DFT results

compound & symmetry & system & theory & remark & result & lab value \\
\hline
monoclinic Ge2Sc2SeTe4 & Cm & - & r²SCAN & - & ρ 5.346 g/cm^3; ⟨d_NN⟩ 2.745 Å; length of lattice vector a 13.22 Å; unit-cell parameter b 5.829 Å; unit cell dimension c 9.348 Å; interaxial angle β in the conventional cell 134.7 deg & - \\
cubic Cd2Bi & Fd-3m & - & TPSS & - & near-Fermi-level density of states (DOS, window half-width ≈ 0.2 eV) 0.469 states/eV per atom & - \\
ZnCl2 & P-3m1 & - & rev-vdW-DF2 & without LO-TO splitting & highest Γ-point phonon frequency 251 cm⁻¹ & - \\
tetragonal Hf3ZrSe8 & P-42m & - & GGA-PBEsol & without LO-TO splitting & highest Γ-point phonon frequency 235 cm⁻¹ & - \\
rhombohedral Hf2Zr3O10 & R-3m & at 8 GPa & GGA-PBE & - & V/N 10.7 A^3/atom & - \\
beta-tin(IV) nitride & P6_3/m & - & RPBE & doubtful: it includes the strain energy of another functional's geometry & E_form 0.48 eV/atom & - \\
La2LuAlO6 & C2/m & +1.6% uniaxial strain along [001] & TPSS & - & electron effective mass 1.04 mₑ & - \\
orthorhombic HgGeSe2 & Pmn2_1 & -1.2% biaxial strain in the (001) plane & GGA-PBE & doubtful: it relaxed to a cell whose proportions differ from the given one's by over 8% & electron effective mass 0.33 mₑ & - \\
monoclinic CoPtNi2Si4 & Pm & -2% biaxial strain in the (010) plane & PET-OMat-S (machine-learned potential) & - & energy relative to the unstrained structure 4.151 meV per atom; mean in-plane stress σ_∥ (positive = tensile) -2.540 GPa & - \\
orthorhombic Pb4SSeTe2 & Pmm2 & +1.6% biaxial strain in the (001) plane & GGA-PBEsol & doubtful: the gap is so narrow that the bands may be inverted & harmonic average of the effective mass of holes over crystal directions 0.104 mₑ & - \\
monoclinic In4PAs2Sb & Cm & -2.25% biaxial strain in the (001) plane & MACE-MPA-0 (machine-learned potential) & - & V/N 29.7 A^3/atom & - \\
orthorhombic ZnGeCSe & I2_12_12_1 & - & r²SCAN & doubtful: it includes the strain energy of another functional's geometry & E_form 0.14 eV/atom & - \\
orthorhombic Pt2GeSi & Pmma & +2% biaxial strain in the (001) plane & r²SCAN & - & near-Fermi-level density of states (DOS, window half-width ≈ 0.2 eV) 0.180 states/eV per atom; mean in-plane stress σ_∥ (positive = tensile) 5.211 GPa & - \\
WNiSi4 & R-3m & at 2.5 GPa & SevenNet-l3i5 (machine-learned potential) & - & V/N 14.5 A^3/atom & - \\
rock-salt scandium monocarbide & Fm-3m & - & PET-MAD-S 1.6 (machine-learned potential) & - & V/N 12.8 A^3/atom & - \\
hexagonal-diamond germanium & - & at 1.5 GPa & PET-MAD-S 1.6 (machine-learned potential) & - & V/N 22.5 A^3/atom & Ge (Fd-3m) at ambient pressure: volume = 22.64 Å³/atom (298 K, diffraction) \\
orthorhombic Cu2SnP2Cl2 & Fmm2 & - & DFT-LDA & - & near-Fermi-level density of states (DOS, window half-width ≈ 0.2 eV) 0.330 states/eV per atom & - \\
trigonal VPt2Se4Te2 & P-3m1 & - & DFT-LDA & - & near-Fermi-level density of states (DOS, window half-width ≈ 0.2 eV) 0.508 states/eV per atom; spin polarization P close to the Fermi level 69.61 %; max. atomic spin moment m_s 1.497 μ_B & - \\
tetragonal HZO & P-4m2 & +1.6% biaxial strain in the (001) plane & HSE06+D3(BJ) & - & calculated electronic band gap 5.68 eV & - \\
HfTi3O8 & Cmmm & +1.5% biaxial strain in the (010) plane & GGA-PBEsol & - & V/N 11.1 A^3/atom & - \\
cubic LiAg2Cd & Fm-3m & - & GGA-PBEsol & - & V/N 16.9 A^3/atom & - \\
BaSrTa2O6 & P4/mmm & - & MACE-MPA-0 (machine-learned potential) & - & bulk modulus B 171 GPa & - \\
hexagonal RbVCl3 & P6_3/mmc & +2.25% biaxial strain in the (0001) plane, other dimensions held & GGA-PBEsol & - & net spin moment 0.60 μB/atom & - \\
cubic Sc2FeAlO6 & Fm-3m & - & TPSS & - & net spin moment 0.10 μB/atom & - \\